First-principles data

* Th2BrCl7 in Imm2: r2SCAN+rVV10 formation energy -2.25 eV/atom
* LiMgMoF6 in #8: r2SCAN+U largest atomic moment 1.62 μB, magnetisation 0.00 T, lead of parallel spins over the best other order -14.1 meV per magnetic atom
* Lu2CuRuO6 in #14: hybrid DFT (HSE06) theoretical least direct gap 2.22 eV, density 9.01 g/cm³
* RbNaAu in P4/nmm: DFT (r2SCAN) theoretical band gap 0.00 eV
* NpNH in #129: DFT (r2SCAN) density 10.41 g/cm³, cohesive energy 4.99 eV/atom
* Ba3SrHg2 in #123: DFT (r2SCAN) density 5.64 g/cm³, cohesive energy 1.88 eV/atom
* InSnGeTe in P-3m1: DFT (r2SCAN) electronic permittivity by r2SCAN 13.28
* BaNiVS3 in Cmcm: DFT (r2SCAN) formation energy -1.41 eV/atom
* Ca2AsH in #166: DFT (r2SCAN) magnetic moment 0.00 μB/atom
* Ce2NCl3 in #72: DFT (r2SCAN) density 4.62 g/cm³, energy above competing phases -50 meV/atom, cohesive energy 5.25 eV/atom
* FeTh2N4 in #139: DFT (r2SCAN) magnetic moment 0.00 μB/atom
* Sn2IF3 in #59: HSE06+D3 formation energy -1.83 eV/atom
* tetragonal cerium(III) vanadate in #141: r2SCAN+U volume 14.8 Å³/atom [measured: volume = 14.83 Å³/atom (diffraction)]
* Sr2NbN3 in C2/c: DFT (r2SCAN) magnetic moment 0.00 μB/atom
* UHfTe3 in #63: DFT (PBE) formation energy -0.61 eV/atom
* Ba3In2S5I2 in #139: hybrid DFT (HSE06) theoretical band gap 0.06 eV
* GdAsSe in #129: DFT (r2SCAN) density 7.56 g/cm³, energy above competing phases 19 meV/atom, cohesive energy 4.76 eV/atom, states at Fermi level 0.08 per eV per atom
* GdRe4GeSi in #10: DFT (r2SCAN) bulk modulus 242 GPa
* K2CdPb in Cmcm: DFT (r2SCAN) density 4.26 g/cm³, energy above competing phases -36 meV/atom, cohesive energy 1.67 eV/atom
* vanadium(IV) oxide(B) in #12: r2SCAN+U largest atomic moment 1.06 μB, magnetisation 0.34 T, size of the spin polarisation at Fermi level 100 %, lead of parallel spins over the best other order 6 meV per magnetic atom
* NaSbS2 in Pm: r2SCAN+rVV10 formation energy -0.78 eV/atom
* PbV2O6 in C2/m: r2SCAN+rVV10 theoretical band gap 2.08 eV [measured: PbV2O6 (Pnma): band gap = 2.6 eV]
* chalcopyrite MgSnP2: HSE06 with spin-orbit coupling excess of the least direct gap over the band gap by HSE06 with spin-orbit coupling 0.00 eV, narrowing of HSE06's band gap by spin-orbit coupling 0.01 eV
* Na2ZnSn5 in I-42d: DFT (PBE) density 4.97 g/cm³, cohesive energy 2.53 eV/atom
* Ba(PF6)2 in P-1: DD-r2SCANH with spin-orbit coupling excess of the least direct gap over the band gap by DD-r2SCANH 0.00 eV
* K3TiCl3F3 in #35: r2SCAN+U largest atomic moment 0.70 μB, magnetisation 0.00 T, lead of parallel spins over the best other order -4 meV per magnetic atom
* Au3In2Sn4 in I-4m2: DFT (r2SCAN) shear modulus 12 GPa, Young's modulus 34 GPa
* BeB2O4 in #122: DFT (r2SCAN) volume 6.5 Å³/atom
* Cs2Si2S5 in #121: DFT (PBE) magnetic moment 0.00 μB/atom
* Cs3OI in P63/mmc: DFT (PBE) volume 43.9 Å³/atom
* VCoOsBe in F-43m: DFT (r2SCAN) density 11.30 g/cm³, cohesive energy 5.62 eV/atom, states at Fermi level 0.07 per eV per atom
* HfI3 in P63/mcm: r2SCAN+rVV10 volume 37.1 Å³/atom